First-principles data

When Ga2AsPS6Se2 in P1 is calculated with r2SCAN+D3(BJ), the calculated band gap Eg is 1.86 eV.
When trigonal HfZrSnSe6 (hafnium zirconium tin selenide) in P312, No. 149 is calculated with HSE06+D3(BJ), the calculated band gap Eg is 0.24 eV.
We ran r2SCAN0 on rhombohedral Zr4Pt3NiGe4 (zirconium platinum nickel germanide) in R3m, No. 160 (in the Ti4Pt3NiGe4 lattice) and found that its calculated band gap Eg is 2.07 eV.
When Y2ZrC3 in I4/mmm is calculated with HSE06, the calculated band gap Eg is 0.00 eV.
We ran LC-ωPBE on trigonal Zn3ZrTi2N6 (zinc zirconium titanium nitride) in P31m, No. 157 and found that its calculated band gap Eg is 7.32 eV.
When rhombohedral Ba2TlIO6 in R3, No. 146 (in the Sr2TlIO6 lattice) is calculated with RS-DDH, the calculated band gap Eg is 3.01 eV.
When Hf2AlO in P63/mmc (on the lattice of Ti2AlO) is calculated with HSE06, the calculated band gap Eg is 0.00 eV.
When cubic Mg-Ti-Pt-Ir compound MgTiPtIr in F-43m, No. 216 is calculated with PBEsol, the calculated band gap Eg is 0.00 eV.
When rhombohedral Sc4GaAl3N8 (scandium gallium aluminum nitride) in R3m, No. 160 is calculated with HSE06, the calculated band gap Eg is 1.25 eV.
Experiment gives ZrO2 (phase not stated) a band gap of 5.8 eV (indirect). We ran rVV10 on rhombohedral zirconia in R-3m, No. 166 and found that its calculated band gap Eg is 3.70 eV.
Experiment gives unstrained Ta2O5 (phase not stated) a band gap of 4.1 eV (approximate value). We ran HSE06 on orthorhombic tantalum pentoxide in Pmmn, No. 59 ([001] axis strained uniaxially by -2%) and found that its calculated band gap Eg is 3.71 eV.
When CdSnBi2 in I-42d is calculated with PBEsol, the calculated band gap Eg is 0.00 eV.
We ran HSE12s on monoclinic MgSn2HgSe4 (magnesium tin mercury selenide) in P2/m, No. 10 and found that its calculated band gap Eg is 0.00 eV.
We ran LDA on tetragonal MgAg2ZrSe4 (magnesium silver zirconium selenide) in I-42m, No. 121 and found that its calculated band gap Eg is 1.37 eV.
When SnPb3F4Br4 in Cm is calculated with evGW0@r2SCAN, the calculated band gap Eg is 3.88 eV.
When cubic NaYOsH6 (sodium yttrium osmium hydride) in F-43m, No. 216 is calculated with DD-RSH-CAM, the calculated band gap Eg is 5.00 eV.
We ran vdW-DF-cx on rhombohedral Mg7S2Se3Te2 in R3m, No. 160 (biaxial ε∥ = -1%, (0001) plane) and found that its calculated band gap Eg is 1.44 eV.
We ran HSE06 on anti-ThCr2Si2-type Er2BiO2 and found that its calculated band gap Eg is 0.00 eV.
We ran HSE06+D3 on trigonal TlSiS3 in P-31m, No. 162 and found that its calculated band gap Eg is 1.19 eV.
Measurements on unstrained PdCoO2 (delafossite, R-3m) find a band gap of 0 eV (metallic, no gap). We ran HSE06 on delafossite PdCoO2 ([1-100] axis strained uniaxially by +0.75%) and found that its calculated band gap Eg is 0.00 eV.
We ran LDA on rhombohedral Sr4As2HBr in R-3m, No. 166 and found that its calculated band gap Eg is 1.39 eV.
We ran sX-LDA on tetragonal B2CSe in I-42d, No. 122 (in the B2CS lattice) and found that its calculated band gap Eg is 1.23 eV.
We ran DD-r2SCANH on Na3TaSSe3 in R3m (on the lattice of Ag3TaSSe3) and found that its calculated band gap Eg is 4.71 eV.
We ran PBEsol on triclinic ZnTlAlSe3Te in P1, No. 1 (biaxial ε∥ = -0.5%, (001) plane) and found that its calculated band gap Eg is 0.34 eV.
When orthorhombic Si3C in Pmn21, No. 31 (biaxially strained by -1.5% in the (100) plane, cell otherwise fixed) is calculated with MS-B86bl, the calculated band gap Eg is 0.00 eV.
We ran PBEsol on tetragonal Al4NPAs2 in P-4m2, No. 115 (in the Ga4NPAs2 lattice) and found that its calculated band gap Eg is 0.54 eV.
We ran r2SCAN+rVV10 on trigonal Zn3STe2 in P3m1, No. 156 and found that its calculated band gap Eg is 0.82 eV.
We ran HSE06 on rhombohedral BeZnTe2 (beryllium zinc telluride) in R3m, No. 160 and found that its calculated band gap Eg is 2.62 eV.
As measured, InS (β, orthorhombic, Pnnm) has a band gap of 2.07 eV (indirect). We ran HSE06 on orthorhombic indium monosulfide in Cmcm, No. 63 and found that its calculated band gap Eg is 0.00 eV.
When YScAlN3 in P3m1 (-1.6% uniaxial strain along [1-100]) is calculated with HSE06, the calculated band gap Eg is 1.32 eV.
When InBiTe2 in R3m is calculated with RS-DDH+SOC (remark: doubtful: the gap is so narrow that the bands may be crossed or inverted), the calculated band gap Eg is 0.10 eV.
We ran DSH on monoclinic AgInSTe in Cc, No. 9 and found that its calculated band gap Eg is 1.46 eV.